Computed values

Q: What does r2SCAN give for BaZn2Al (space group R-3m)?
A: The volume per atom is 25 Å³ per atom.

Q: What does AM05 give for NiZnSi (space group P42/mmc, tetragonal)?
A: The DOS within ~0.2 eV of EF is 0.477 states/eV per atom.

Task: estimate the PBEsol result for In4P3Sb (space group Amm2, orthorhombic) (-0.75% biaxial strain in the (100) plane) (remark: without LO-TO splitting).
Answer: ω_max(Γ) 310 cm⁻¹

Measurements on NaNCO (R3m) find a volume of 13.93 Å³/atom (diffraction).
Q: What does HSE06 give for NaNCO (space group R3m)?
A: The volume per atom is 14 Å³ per atom.